Calculated properties

Q: What does r²SCAN+rVV10 give for Li₈B₂N₄(CN₂) (space group C2/m)?
A: The mean atomic volume is 10 A^3/atom.

In the lab, KBiO2 (C2/c) shows a volume of 18.92 Å³/atom (diffraction).
Task: estimate the PBE result for KBiO₂ (space group C2/c).
Answer: mean atomic volume 20 A^3/atom

In experiments on ReO3 (Pm-3m), the volume is 13.02 Å³/atom (diffraction).
Task: estimate the PBE result for ReO₃ (space group Pnna).
Answer: mean atomic volume 14 A^3/atom

Task: estimate the r²SCAN+D4 result for P₂O₂F₄ (space group Cm).
Answer: mean atomic volume 15 A^3/atom

Q: What does r2SCAN give for ordered In₀.₅Al₀.₅Se (space group I-4m2)?
A: The mean atomic volume is 26 A^3/atom.

Q: What does r²SCAN+rVV10 give for NaAl₂F₇ (space group Pmmn)?
A: The mean atomic volume is 12 A^3/atom.

Q: What does r²SCAN+U give for LiFe(O₂)₂ (space group P4₂/n)?
A: The mean atomic volume is 14 A^3/atom.

Task: estimate the r²SCAN+rVV10 result for FeTa₂S₆ (space group Cm).
Answer: mean atomic volume 18 A^3/atom